{"formula": "PbCaO2", "sg": "P-6m2", "xc": "GW (G0W0@PBE)", "theoretical band-gap energy [eV]": 1.9}
{"formula": "tetragonal Pb2Ta2Ca", "sg": "P4/nmm", "xc": "GGA-PBEsol", "DOS near E_F (about ±0.2 eV) [states/eV per atom]": 1.397}
{"formula": "trigonal PtPdTe2", "sg": "P-3m1", "xc": "GGA-PBEsol", "cell parameter a [Å]": 4.175, "unit cell dimension c [Å]": 5.602, "ρ_calc [g/cc]": 10.93, "⟨d_NN⟩ [Å]": 2.777, "shortest Pt–X distance (X in the first shell) [Å]": 2.768, "d_max from Pt to its first coordination shell [Å]": 2.801}
{"formula": "TiSiO4", "sg": "C2", "xc": "r2SCAN+rVV10", "average volume per atom [Å3/atom]": 16}
{"formula": "demicheleite-(Cl) (BiSCl)", "sg": "Pnma", "xc": "PBE+D3(BJ)", "formation energy from the elements [eV/atom]": -0.8, "experiment": "formation enthalpy = -208 kJ/mol (give or take 0.023, at 298 K, from decomposition pressures)"}
{"formula": "tetragonal CuSnPF", "sg": "P4/mmm", "xc": "PET-MAD-S 1.6 (machine-learned potential)", "average volume per atom [Å3/atom]": 17}
{"formula": "pseudocubic cadmium indium selenide", "case": "under biaxial strain of -0.5% in the (001) plane", "xc": "mBJ", "theoretical min. direct gap [eV]": 1.879, "experiment": "unstrained CdIn2Se4 (α, P-42m): smallest direct gap = 1.65 eV (thermoreflectance)"}
{"formula": "cubic WO3 (tungsten trioxide)", "sg": "Pm-3m", "xc": "GGA-PBE", "lowest zone-centre optic mode frequency (negative when imaginary) [1/cm]": -305.1}
{"formula": "orthorhombic ordered Si3.5Ge1.5C2", "sg": "Imm2", "case": "under biaxial strain of -3.6% in the (001) plane", "xc": "GGA-PBEsol", "d_max from C to its first coordination shell [Å]": 1.916, "out-of-plane strain normal to (001) [%]": 3.586}
{"formula": "monoclinic Hg2Cd2S2TeSe", "sg": "Pm", "case": "uniaxial strain ∥ [001]: +1.6%", "xc": "GGA-PBE", "strain energy per atom [meV/atom]": 0.915, "applied uniaxial stress (σ > 0 for tension) [GPa]": 0.664}
{"formula": "monoclinic Ni3PdGe4", "sg": "Pm", "case": "P = 3 GPa", "xc": "GGA-PBE", "theoretical band-gap energy [eV]": 0.0}
{"formula": "tetragonal ReTlS4", "sg": "I41/amd", "case": "P = 1 GPa", "xc": "GGA-PBE", "conduction-band effective mass [mₑ]": 0.67}